Computed values

- Sc2CuInO5 (space group P3m1): r2SCAN meta-GGA length of lattice vector a 3.259 Å, c 12.21 Å, D_calc 5.150 g/cc, average nearest-neighbor distance 2.090 Å, shortest O nearest-neighbour distance 1.989 Å, maximum first-shell bond length around oxygen 2.394 Å
- Ta2Ir5Co (space group No. 38), -1% equibiaxial strain in (001): r2SCAN meta-GGA length of lattice vector a 4.373 Å, lattice parameter b 5.455 Å, c 9.571 Å, D_calc 20.10 g/cc, average nearest-neighbor distance 2.674 Å, shortest Co nearest-neighbour distance 2.659 Å
- CTe2 (space group No. 136), under 2 GPa pressure: r2SCAN+rVV10 length of lattice vector a 5.503 Å, c 5.917 Å, D_calc 4.952 g/cc, average nearest-neighbor distance 1.897 Å, smallest separation between any tellurium atom and another atom 1.897 Å
- LaAlP2O6 (space group No. 166), under 10 GPa pressure: HSE06 hybrid DFT length of lattice vector a 4.986 Å, c 15.01 Å, D_calc 4.993 g/cc, average nearest-neighbor distance 1.727 Å, shortest Al nearest-neighbour distance 1.875 Å, maximum first-shell bond length around aluminum 1.875 Å
- scheelite-type YVO4: HSE06 hybrid DFT length of lattice vector a 5.018 Å, c 11.20 Å, D_calc 4.799 g/cc, average nearest-neighbor distance 1.819 Å [experiment: a = 5.04, c = 11.24 Å (powder, X-ray diffraction); YVO4 (I41/amd): density = 4.22 g/cm³ (298 K)]
- MgB4 (space group No. 62), +2.4% equibiaxial strain in (100): HSE06 hybrid DFT length of lattice vector a 5.345 Å, lattice parameter b 4.478 Å, c 7.583 Å, D_calc 2.472 g/cc, average nearest-neighbor distance 1.861 Å, shortest B nearest-neighbour distance 1.720 Å [experiment: MgB4 (Pnma): a = 5.464, b = 4.428, c = 7.472 Å (diffraction, on the paper's own axes); unstrained MgB4 (Pnma): density = 2.495 g/cm³ (pycnometry)]
- C6H7NO3 (space group P21/m): HSE06+D3 length of lattice vector a 5.809 Å, lattice parameter b 6.301 Å, c 8.725 Å, D_calc 1.470 g/cc, average nearest-neighbor distance 1.172 Å, β (conventional cell) 93.09 degrees
- MnP-type MoAs (space group Pnma), -1% biaxial strain in the (001) plane: r2SCAN meta-GGA length of lattice vector a 5.978 Å, lattice parameter b 3.346 Å, c 6.429 Å, D_calc 8.825 g/cc, average nearest-neighbor distance 2.531 Å, shortest Mo nearest-neighbour distance 2.531 Å
- C2H6Hg2O6S2 (space group No. 15), under 6 GPa pressure: HSE06+D3 length of lattice vector a 14.12 Å, lattice parameter b 7.838 Å, c 8.484 Å, D_calc 5.210 g/cc, average nearest-neighbor distance 1.379 Å
- C4H5ClN2O4 (space group P21/c), at 3 GPa: HSE06+D3 length of lattice vector a 4.986 Å, lattice parameter b 8.332 Å, c 14.57 Å, D_calc 2.077 g/cc, average nearest-neighbor distance 1.195 Å, shortest Cl nearest-neighbour distance 1.424 Å [experiment: C4H5ClN2O4 (P21/c): a = 5.276, b = 8.627 Å (294 K, diffraction, on the paper's own axes)]
- LaMn2Si2C (space group No. 123), treated as non-magnetic: DFT (PBEsol) length of lattice vector a 3.903 Å, c 5.355 Å, D_calc 6.452 g/cc, average nearest-neighbor distance 2.221 Å
- YCo2NiGa4 (space group R-3m): r2SCAN meta-GGA length of lattice vector a 4.018 Å, c 25.50 Å, D_calc 7.607 g/cc, average nearest-neighbor distance 2.489 Å
- Cu2SiS2Se (space group No. 44): DFT (PBEsol) length of lattice vector a 3.740 Å, lattice parameter b 10.98 Å, c 5.313 Å, D_calc 4.539 g/cc, average nearest-neighbor distance 2.204 Å
- Ca4Au2O (space group No. 11): r2SCAN meta-GGA length of lattice vector a 6.721 Å, lattice parameter b 6.958 Å, c 8.239 Å, D_calc 5.155 g/cc, average nearest-neighbor distance 2.431 Å, β (conventional cell) 107.6 degrees
- SnIBr2 (space group No. 12), -3% equibiaxial strain in (001): HSE06+D3 length of lattice vector a 7.195 Å, lattice parameter b 12.01 Å, c 8.740 Å, D_calc 3.777 g/cc, average nearest-neighbor distance 2.515 Å, shortest Br nearest-neighbour distance 2.467 Å
- LuSc3In2F14 (space group Imm2): r2SCAN meta-GGA length of lattice vector a 6.649 Å, lattice parameter b 8.251 Å, c 10.85 Å, D_calc 4.494 g/cc, average nearest-neighbor distance 2.155 Å
- TiCo5Al4 (space group No. 123), under uniaxial strain of +2% in the [110] direction: DFT (PBEsol) length of lattice vector a 2.903 Å, c 13.97 Å, D_calc 6.355 g/cc, average nearest-neighbor distance 2.456 Å, shortest Al nearest-neighbour distance 2.447 Å, maximum first-shell bond length around aluminum 2.903 Å
- Nb4Ga2BC (space group No. 162): r2SCAN meta-GGA length of lattice vector a 5.480 Å, c 13.62 Å, D_calc 7.509 g/cc, average nearest-neighbor distance 2.351 Å
- Y3Co (space group No. 63), under 6 GPa pressure: r2SCAN meta-GGA length of lattice vector a 3.617 Å, lattice parameter b 11.68 Å, c 8.985 Å, D_calc 5.699 g/cc, average nearest-neighbor distance 2.717 Å, mean Co-site bond distance (CN = 8) 2.834 Å
- 2H-LiTaS2 (space group No. 194), under uniaxial strain of -0.5% in the [1-100] direction: r2SCAN meta-GGA length of lattice vector a 3.336 Å, c 12.91 Å, D_calc 6.705 g/cc, average nearest-neighbor distance 2.500 Å, shortest S nearest-neighbour distance 2.488 Å, maximum first-shell bond length around sulfur 2.542 Å
- Ba2RhPdSn4 (space group No. 38): r2SCAN meta-GGA length of lattice vector a 7.758 Å, lattice parameter b 4.410 Å, c 12.77 Å, D_calc 7.287 g/cc, average nearest-neighbor distance 2.929 Å, shortest Pd nearest-neighbour distance 2.780 Å
- Sc3FeSn (space group Pm-3m): DFT (PBEsol) length of lattice vector a 4.730 Å, D_calc 4.856 g/cc, average nearest-neighbor distance 2.561 Å
- RbKMnF6 (space group No. 216), spin-parallel state: DFT (PBEsol) length of lattice vector a 8.313 Å, D_calc 3.393 g/cc, average nearest-neighbor distance 2.067 Å
- K6AsBi (space group P-6m2): HSE06 hybrid DFT length of lattice vector a 6.013 Å, c 10.64 Å, D_calc 2.583 g/cc, average nearest-neighbor distance 3.449 Å, shortest Bi nearest-neighbour distance 3.472 Å, maximum first-shell bond length around bismuth 3.956 Å
- SrCu2SiS4 (space group No. 112), under 1.5 GPa pressure: HSE06 hybrid DFT length of lattice vector a 5.432 Å, c 11.48 Å, D_calc 3.639 g/cc, average nearest-neighbor distance 2.280 Å, shortest Sr nearest-neighbour distance 2.785 Å, maximum first-shell bond length around strontium 2.785 Å [experiment: SrCu2SiS4 (phase not stated) at ambient pressure: density = 3.825 g/cm³ (X-ray density, trigonal)]
- Ru9Al (space group No. 187): r2SCAN meta-GGA length of lattice vector a 2.724 Å, c 21.13 Å, D_calc 11.46 g/cc, average nearest-neighbor distance 2.630 Å, shortest Al nearest-neighbour distance 2.613 Å, maximum first-shell bond length around aluminum 2.724 Å
- Mg2Hg2SSe3 (space group No. 160), under uniaxial strain of -0.75% in the [1-100] direction: HSE06 hybrid DFT length of lattice vector a 4.226 Å, c 41.51 Å, D_calc 5.548 g/cc, average nearest-neighbor distance 2.565 Å, shortest Se nearest-neighbour distance 2.575 Å, maximum first-shell bond length around selenium 2.668 Å
- MgCu2O3 (space group No. 59), under uniaxial strain of +1% in the [100] direction: r2SCAN meta-GGA length of lattice vector a 4.067 Å, lattice parameter b 9.299 Å, c 3.152 Å, D_calc 5.554 g/cc, average nearest-neighbor distance 1.934 Å, shortest Cu nearest-neighbour distance 1.900 Å [experiment: MgCu2O3 (Pmmn): a = 4, b = 9.35, c = 3.19 Å (diffraction, on the paper's own axes)]
- α-Zn3P2 (space group P42/nmc), -3% biaxial strain in the (001) plane: HSE06 hybrid DFT length of lattice vector a 7.846 Å, c 11.73 Å, D_calc 4.748 g/cc, average nearest-neighbor distance 2.345 Å, shortest P nearest-neighbour distance 2.312 Å, maximum first-shell bond length around phosphorus 2.563 Å [experiment: unstrained Zn3P2 (tetragonal, P42/nmc): a = 8.097, c = 11.45 Å, density = 4.54 g/cm³ (calculated from unit cell)]
- AlB4N5 (space group No. 44): r2SCAN meta-GGA length of lattice vector a 2.657 Å, lattice parameter b 13.40 Å, c 3.770 Å, D_calc 3.470 g/cc, average nearest-neighbor distance 1.593 Å
- LaPtIn4Ga2 (space group No. 123), -3% equibiaxial strain in (001): r2SCAN meta-GGA length of lattice vector a 4.454 Å, c 8.956 Å, D_calc 8.717 g/cc, average nearest-neighbor distance 2.738 Å, shortest Ga nearest-neighbour distance 2.410 Å, maximum first-shell bond length around gallium 2.410 Å
- hexagonal K3Bi (space group No. 194), under 2 GPa pressure: DFT (PBEsol) length of lattice vector a 5.875 Å, c 10.37 Å, D_calc 3.497 g/cc, average nearest-neighbor distance 3.422 Å, shortest Bi nearest-neighbour distance 3.392 Å, maximum first-shell bond length around bismuth 3.806 Å [experiment: K3Bi (Na3As type, P63/mmc) at ambient pressure: a = 6.18, c = 10.93 Å; K3Bi (hexagonal, P63/mmc) at ambient pressure: density = 2.98 g/cm³ (calculated (X-ray) density)]